Crystal  Space group  System  Functional  Remark  net magnetic moment μ [μ_B/atom]  experiment
CeNiMg3Al intermetallic  Cmcm  -  hybrid DFT (HSE06)  doubtful: it relaxed to a cell whose proportions differ from the given one's by over 8%  0.3  -
C6H18Cr2N12  R-3  under 4 GPa pressure  TASK  -  0.2  -
LiMgPdSn-type MnFeCoGa  -  -  WC  -  0.8  saturation moment per atom = 0.8025 μB (5 K, SQUID magnetometry)
WCoPt2 intermetallic  I4/mmm  ↑↓↑↓ spin stacking of (001) planes  SOGGA11  -  0.0  -
FePt3Ni2 intermetallic  Cmmm  -  DFT-PBEsol  -  0.9  -
Fe7Ni  I4/mmm  -  hybrid DFT (HSE06)  -  2.6  -
magnesium chromium fluoride MgCrF5  C2/c  AFM ↑↓↑↓  WC  -  0.0  -
TiOF  P41212  constrained to the VOF lattice  HSE03  -  0.3  -
Co3Pt4Cu  P4/mmm  -  r²SCAN+rVV10  -  0.9  -
strontium copper fluoride Sr2CuF6  Cmce  uniaxially strained by +1% along [100]  DFT (r2SCAN)  -  0.1  -
barium copper titanium hydride BaCuTiH6  F-43m  constrained to the SrCuTiH6 lattice  AM05  -  0.1  -
FePt4Zn intermetallic  P4/mmm  -  PBEsol+SOC  -  0.6  -
Mn2CuGa intermetallic  F-43m  -  DFT (r2SCAN)  -  0.1  -
potassium sodium manganese chloride KNaMnCl6  C2  120° magnetic spiral  DFT-PBEsol  -  0.0  -
MnCo4Te6  R-3  -  GAM  not the ground state  0.4  -
Mn2CuPb intermetallic  F-43m  -  DFT (r2SCAN)  -  0.1  -
SrFeBi2O6  R3  +2% uniaxial strain along [0001]  DFT (r2SCAN)  -  0.4  -
calcium cobalt osmium oxide Ca2CoOsO6  I4/m  -  hybrid DFT (HSE06)  doubtful  0.1  Ca2CoOsO6 (P21/c): saturation moment per atom = 0.177 μB (powder, 5 K, SQUID hysteresis loop to 5 T)
magnesium cobalt manganese boride MgCoMn2B  P4/mmm  -  BEEF-vdW  -  1.2  -
CrMo2C2  R-3m  -  HISS  -  0.4  -
manganese nickel sulfide MnNiS2  R-3m  -  MVS  doubtful  0.7  -
VZnCd2Pb3  C2/m  -  HSE12  not the ground state  0.5  -
calcium cobalt copper oxide CaCoCu4O6  Pmm2  -  hybrid DFT (HSE06)  doubtful  0.1  -
Pt10FeNi  P2/m  -  DFT (r2SCAN)  not the ground state; doubtful  0.6  -
MoAu4  C2/m  +2% biaxial strain in the (010) plane, other dimensions held  DFT-PBEsol  -  0.0  -
Gd2Co2B3C  P1  -  DFT (r2SCAN)  -  1.8  -
Nb3Co2Cu2 intermetallic  I4/mmm  under 3 GPa pressure  DFT-PBEsol  doubtful: two programs disagree under PBEsol  0.2  -
FeNiCu2 intermetallic  I-4m2  constrained to the FePtCu2 lattice  DFT (LDA)  -  0.9  -
Nb2MnFeIr2Al2  P-4m2  under biaxial strain of +0.75% in the (001) plane  PBEsol+SOC  -  0.1  -
barium iron platinum oxide BaFePtO6  P-31c  ↑↓↑↓ spin stacking of (0001) planes  DFT-PBEsol  doubtful  0.0  -
Heusler NbCo2Al  Fm-3m  -  hybrid DFT (HSE06)  -  0.5  saturation moment per atom = 0.338 μB (L2_1)
CoPt2Ni9 intermetallic  P-3m1  under biaxial strain of -0.5% in the (0001) plane  DFT (r2SCAN)  -  0.8  -